At the r2SCAN+rVV10 level, CaInN [No. 129] shows a highest plasma frequency of any direction of 5.81 eV and a difference between the highest and the lowest plasma frequency of 4.43 eV.
According to hybrid DFT (HSE06), FeP4 [P21/c] has a theoretical band gap of 1.4 eV. In experiments on FeP4 (monoclinic, P21/c), the band gap is 0.32 eV (300 K, thermal gap, twice the resistivity activation energy, resistivity vs temperature).
According to PET-OMAD, anharmonic (SCPH), on a structure that the potential relaxed and DFT didn't, NaCdSb [No. 62] (temperature: 600) has a lowest static frequency in the superlattice at 600 K by SCPH in a learned potential of 23 cm⁻¹, a static frequency of the softest mode that doubles the cell at 600 K by SCPH in a learned potential of 23 cm⁻¹, a static frequency of the lowest optical mode at Γ at 600 K by SCPH in a learned potential of 37 cm⁻¹, an anharmonicity σ at 600 K by SCPH in a learned potential of 0.43, a volume at 600 K by SCPH in a learned potential of 27.47 Å³ per atom and a vibrational free energy at 600 K by SCPH in a learned potential of -232.4 meV per atom.
At the DFT (r2SCAN) level, Cs2TlBiF6 [No. 87] shows a magnetic moment of 0.0 μB/atom.
According to r2SCAN+rVV10, NaGaSe2 [No. 122] has a magnetic moment of 0.0 μB/atom.
At the DFT (r2SCAN) level, beta-trilithium antimonide shows a volume of 18 Å³/atom. In experiments on it, the volume is 17.64 Å³/atom (diffraction).
At the r2SCAN+rVV10 level, K3SiF7 [No. 127] shows a density of 2.96 g/cm³, an energy above competing phases of 0 meV/atom and a cohesive energy of 4.63 eV/atom.
At the r2SCAN, of the electrons alone, at long wavelengths level, TlBi(IO3)4 [No. 9] shows a refractive index of 2.127 and a birefringence of 0.071.
According to time-dependent LDA, LiMgSCl [P4/mmm] has a main peak of electron energy loss by TDDFT of 17.5 eV.
According to DFT (r2SCAN), KAlSiO4 [No. 82] has a theoretical band gap of 5.4 eV.
According to r2SCAN+rVV10, rubidium dibromoiodate [No. 11] has a density of 4.09 g/cm³, an energy above competing phases of 35 meV/atom and a cohesive energy of 2.37 eV/atom. Measurements on RbIBr2 (phase not stated) find a density of 3.84 g/cm³.
At the DFT-PBEsol level, TaBO4 [I41/amd] (temperature: 300, grain: 20) shows a share of the heat-carrying phonons' scattering that is by four-phonon collisions at 300 K by the Boltzmann equation in PBEsol of 2 % and a free path beyond which half of the heat is carried at 300 K by the Boltzmann equation in PBEsol of 197.0 nm.